Simulation summary

barium iron niobium oxide (Ba₂FeNbO₆) (space group P4/mmm) (ferromagnetic configuration) was studied in PBE, where its N(E) within ~0.4 eV of EF equals 0.204 states/eV per atom, its spin polarisation in the vicinity of the Fermi level equals -42.47 % and its largest single-site spin moment (m_max) equals 3.518 μB.
TaRuSe4 (space group P21/c) was studied in revPBE, where its N(E) within ~0.4 eV of EF equals 0.595 states/eV per atom.
Within WC, the Na-Eu-Zn compound NaEuZn₂ (space group P4/mmm) (at p = 1 GPa) is found to have a N(E) within ~0.4 eV of EF of 1.049 states/eV per atom and a largest single-site spin moment (m_max) of 6.743 μB.
Within PBE, CoPtNi2Si4 (space group Pm) (-2% biaxial strain in the (010) plane) is found to have a N(E) within ~0.4 eV of EF of 0.288 states/eV per atom, a strain energy per atom of 5.359 meV per atom and a mean biaxial stress (tension positive) of -3.444 GPa.
Within PBEsol, Ge5C7 (space group Pmm2) is found to have a N(E) within ~0.4 eV of EF of 0.165 states/eV per atom.
the Au-Pd-Sn compound AuPdSn₂ (space group P3̄1m) (at p = 2 GPa) was studied in PBEsol (remark: doubtful), where its N(E) within ~0.4 eV of EF equals 0.351 states/eV per atom.
hafnium niobium oxide (HfNbO₄) (space group Pmn2₁) was studied in PBEsol, where its N(E) within ~0.4 eV of EF equals 0.486 states/eV per atom.
Within LDA, ZnFeAsCl (space group Cm) ((001)-plane biaxial strain: +1.2%) (remark: doubtful) is found to have a N(E) within ~0.4 eV of EF of 0.925 states/eV per atom.
hafnium titanium nitride (Hf₂Ti₅N₇) (space group C2/m) (C2/m ordering, 43% unlike pairs) was studied in PBEsol, where its N(E) within ~0.4 eV of EF equals 0.383 states/eV per atom and its total energy minus that of the C2/m configuration in which 52% of pairs are unlike equals -5.820 meV per atom.
tantalum niobium carbide (Ta₅Nb₃C₈) (space group R3̄m) was studied in PBEsol, where its N(E) within ~0.4 eV of EF equals 0.331 states/eV per atom.
Within PBEsol, hafnium vanadium chromium nitride (Hf₄VCr₂N₇) (space group C2/m) (remark: doubtful) is found to have a N(E) within ~0.4 eV of EF of 0.450 states/eV per atom, a spin polarisation in the vicinity of the Fermi level of 23.74 % and a largest single-site spin moment (m_max) of 2.233 μB.
Al₂AsN (space group F4̄3m) was studied in PBEsol, where its N(E) within ~0.4 eV of EF equals 0.155 states/eV per atom.
MoReS₂Se₂ (space group P3m1) was studied in LDA+SOC, where its N(E) within ~0.4 eV of EF equals 0.387 states/eV per atom.
Within PBE+D3(BJ), tungsten molybdenum rhenium sulfide (WMo₂ReS₈) (space group Pmm2) (ε = +1.5% along [001], all other strain components zero) (remark: doubtful: the average over energy may be far from the value at the Fermi level itself, and can even change the other way) is found to have a N(E) within ~0.4 eV of EF of 0.235 states/eV per atom.
Within r2SCAN+rVV10, hafnium titanium selenide (HfTi₄Se₁₀) (space group P3̄m1) is found to have a N(E) within ~0.4 eV of EF of 0.226 states/eV per atom.
Within r2SCAN, the Ba-In-Al-Bi compound Ba₁₀InAl₁₀Bi (space group Pmm2) ((001)-plane biaxial strain: +1.6%) is found to have a N(E) within ~0.4 eV of EF of 0.453 states/eV per atom, a strain energy per atom of 3.574 meV per atom and a mean biaxial stress (tension positive) of 1.040 GPa.
rubidium osmium sulfide (RbOs₂S₆) (space group Fd3̄m) was studied in r2SCAN+rVV10, where its N(E) within ~0.4 eV of EF equals 0.843 states/eV per atom.
Experimentally, Mn5Ge3 (P63/mcm) has an ordered moment of 2.6 μB (hexagonal D8_8 Mn5Si3-type, for Mn, magnetometry). manganese germanide (Mn₅Ge₃) (space group P6₃/mcm) was studied in PBE, where its N(E) within ~0.4 eV of EF equals 0.693 states/eV per atom, its spin polarisation in the vicinity of the Fermi level equals -16.91 % and its largest single-site spin moment (m_max) equals 3.013 μB.
hafnium chromium antimonide (HfCrSb₂) (space group P3̄m1) ((0001)-plane biaxial strain: +1%) was studied in rSCAN, where its N(E) within ~0.4 eV of EF equals 0.510 states/eV per atom and its largest single-site spin moment (m_max) equals 3.260 μB.
ruthenium cobalt nickel silicide (RuCoNi₂Si₈) (space group P2/m) ((001)-plane biaxial strain: -2%) was studied in LDA, where its N(E) within ~0.4 eV of EF equals 0.255 states/eV per atom and its mean biaxial stress (tension positive) equals -6.460 GPa.
cobalt sulfide (Co₃S₄) (space group Fd3̄m) ((001)-plane biaxial strain: -2%) was studied in PBEsol, where its N(E) within ~0.4 eV of EF equals 0.586 states/eV per atom, its strain energy per atom equals 7.738 meV per atom and its mean biaxial stress (tension positive) equals -4.889 GPa.
zinc manganese telluride (ZnMnTe₂) (space group Pmmm) (+2.25% biaxial strain parallel to (010), zero out-of-plane strain) was studied in LDA, where its N(E) within ~0.4 eV of EF equals 0.394 states/eV per atom, its largest single-site spin moment (m_max) equals 3.786 μB, its strain energy per atom equals 9.665 meV per atom and its mean biaxial stress (tension positive) equals 3.095 GPa.
Within PBEsol, InAu2Sb3 (space group P3m1) is found to have a N(E) within ~0.4 eV of EF of 0.396 states/eV per atom.
Within LDA, TaW2MoSe8 (space group P-6m2) is found to have a N(E) within ~0.4 eV of EF of 0.203 states/eV per atom.
tantalum molybdenum nitride (TaMo₅N₆) (space group C2/m) was studied in PBEsol, where its N(E) within ~0.4 eV of EF equals 0.431 states/eV per atom.
Within rVV10, Zr2SeTe3 (space group P3m1) is found to have a N(E) within ~0.4 eV of EF of 0.420 states/eV per atom, an isotropic shear modulus μ (Hill approximation) of 13.40 GPa, a polycrystalline Young's modulus (Hill) of 35.46 GPa, a c11 of 82.23 GPa, a c12 of 31.61 GPa and a c13 of 15.05 GPa.
Within LDA, simple cubic Sb (remark: doubtful) is found to have a N(E) within ~0.4 eV of EF of 0.498 states/eV per atom.
Within revPBE, Ga5AlP3Sb3 (space group R3) is found to have a N(E) within ~0.4 eV of EF of 0.062 states/eV per atom.
Within rev-vdW-DF2, Sn₂W₂S₅Te₃ (space group P3m1) ((0001)-plane biaxial strain: -1%) is found to have a N(E) within ~0.4 eV of EF of 0.282 states/eV per atom, a strain energy per atom of 2.318 meV per atom and a mean biaxial stress (tension positive) of -1.644 GPa.
Within rev-vdW-DF2, As2AlB3N6 (space group P3m1) (at 4 GPa) is found to have a N(E) within ~0.4 eV of EF of 0.198 states/eV per atom.
Within GFN1-xTB (tight binding), WMo2TiSe8 (space group P-6m2) is found to have a N(E) within ~0.4 eV of EF of 0.398 states/eV per atom.
Within r2SCAN+rVV10, tungsten molybdenum rhenium telluride (W₂MoReTe₈) (space group Pmm2) is found to have a N(E) within ~0.4 eV of EF of 0.215 states/eV per atom.